DFT results

Calculations on Ba2Ag2Te3 (R-3m) with r²SCAN yield a V/N of 34.9 Å^3/atom.
With HSEsol, we obtain for Cs2ZnSb2Te5 (Pnma) a V/N of 37.2 Å^3/atom.
With r²SCAN, we obtain for ordered Ba0.5Ca0.5S (P4/n) a V/N of 28.4 Å^3/atom.
Calculations on ZnHfN (Pc) with r²SCAN yield a V/N of 13.2 Å^3/atom.
With r2SCAN+U, we obtain for V3O4 (C2/c) a V/N of 10.9 Å^3/atom.
Calculations on Ni2VO4 (Cmmm) with r2SCAN+U yield a V/N of 10.4 Å^3/atom.
Calculations on Sc3AsSe6 (C2) with r2SCAN+rVV10 yield a V/N of 24.5 Å^3/atom.
With r2SCAN+rVV10, we obtain for Pt2VO7 (P-1) (non-spin-polarized) a V/N of 10.4 Å^3/atom.
With HSEsol, we obtain for Fr2AgGaF6 (Fm-3m) a V/N of 17.2 Å^3/atom.
With r²SCAN, we obtain for Y2ZnGeO6 (Fddd) a V/N of 12.4 Å^3/atom.
Calculations on CaMgRh2O5 (Cmcm) with r²SCAN yield a V/N of 10.6 Å^3/atom.
With r²SCAN, we obtain for CaSiO2 (Imma) a V/N of 13.6 Å^3/atom.
Calculations on ThMn12-type YFe12 (I4/mmm) with r²SCAN yield a V/N of 13.2 Å^3/atom.
With r2SCAN+rVV10, we obtain for barium monotelluride (Cmcm) a V/N of 40.2 Å^3/atom. In experiments on BaTe (Fm-3m), the volume is 42.62 Å³/atom (diffraction).
Calculations on RaTi2Sb2 (I4/mmm) with r²SCAN yield a V/N of 29.6 Å^3/atom.
With r²SCAN, we obtain for Cr6PdGa4 (P4/mmm) a V/N of 13.8 Å^3/atom.